First-principles data

DFT-PBEsol predicts that monoclinic CdSe3TeZn3 in Cm has a volume of 25.1 Å³/atom.

DFT-r2SCAN gives Cs4TlI4Cl in I4 a volume of 53.6 Å³/atom.

DFT-r2SCAN gives Pb4CdSTe4 in R-3m (at 6 GPa) a volume of 28.6 Å³/atom.

SevenNet-l3i5 (machine-learned potential) gives orthorhombic AlGa2Y6Zn3 in Immm a volume of 23.1 Å³/atom.

PET-OMat-S (machine-learned potential) gives B2 MnPd in Pm-3m (-1% biaxial strain in the (110) plane) (remark: not the ground state) a volume of 15.0 Å³/atom. In experiments on unstrained MnPd (Pm-3m), the volume is 15.63 Å³/atom (diffraction).

DFT-r2SCAN gives tetragonal Co2KP2 in I4/mmm a volume of 17.5 Å³/atom.

DFT-PBEsol predicts that orthorhombic GaInPSb in P2221 has a volume of 26.8 Å³/atom.

DFT-PBEsol gives tetragonal Ge3La4Ru4Si in I4mm a volume of 21.3 Å³/atom.

r2SCAN+rVV10 gives Co3N in P6322 a volume of 9.4 Å³/atom.

BEEF-vdW gives Pb2P2Te5 in P-3m1 a volume of 30.8 Å³/atom.

GFN1-xTB (tight binding) gives tetragonal Al3As4In in I4/mmm a volume of 16.9 Å³/atom.

DFT-r2SCAN gives rhombohedral AlN2Sc in R-3m (at 7.5 GPa) a volume of 9.6 Å³/atom.

r2SCAN+rVV10 gives tetragonal BaBiCs in P4/nmm a volume of 53.8 Å³/atom.

BEEF-vdW predicts that ZrTiCoPd in P4mm has a volume of 15.9 Å³/atom.

PET-MAD-S 1.6 (machine-learned potential) predicts that hexagonal Cu2Ga2LuZr in P-6m2 has a volume of 17.2 Å³/atom.

MS-PBEl predicts that tetragonal Ru2Sb2Y in I4/mmm has a volume of 20.9 Å³/atom.

MS0 predicts that Li5PSe in P4/mmm has a volume of 14.5 Å³/atom.

DFT-r2SCAN predicts that KAuI2 in C2/m has a volume of 42.9 Å³/atom.

DFT (LDA) predicts that orthorhombic AgAuCaSr in Amm2 has a volume of 26.1 Å³/atom.

HSE06+D3(BJ) predicts that orthorhombic GaInO3 in Cmc21 (-1.5% uniaxial strain along [100]) has a volume of 12.2 Å³/atom. Measurements on unstrained GaInO3 (P63/mmc) find a volume of 11.42 Å³/atom (diffraction).

DFT-HSE06 predicts that tetragonal Cs4HITe in I4mm has a volume of 48.5 Å³/atom.

DFT-r2SCAN predicts that beta-bismuth tetratitanate (-1% uniaxial strain along [010]) has a volume of 12.2 Å³/atom. Experimentally, unstrained Bi2Ti4O11 (C2/m) has a volume of 12.24 Å³/atom (diffraction).

r2SCAN0 predicts that monoclinic Cu3InS2 in C2/m has a volume of 18.3 Å³/atom.

AM05 gives cubic CdInSc2 in Fm-3m a volume of 21.5 Å³/atom.